NiAs (nickel arsenide) (Cmc2$_{1}$, orthorhombic) by DFT (r2SCAN) (remark: doubtful: it includes the strain energy of another functional's geometry) -> energy of formation -0.30 eV per atom [observed: NiAs (hexagonal, P63/mmc): formation enthalpy -72 kJ/mol, or -0.373 eV/atom (298 K)]
Al$_{2}$GaN$_{3}$ (P3m1, trigonal), silicon atom occupying an aluminum lattice site (site 2 of 2), 1 in 8 by hybrid DFT (HSE06) -> theoretical widest gap near the Fermi level 3.845 eV, theoretical gap between filled and empty levels 0.000 eV [observed: Al2GaN3 (alloy, P63mc): band gap 4.87 eV (film, optical transmittance and reflectance)]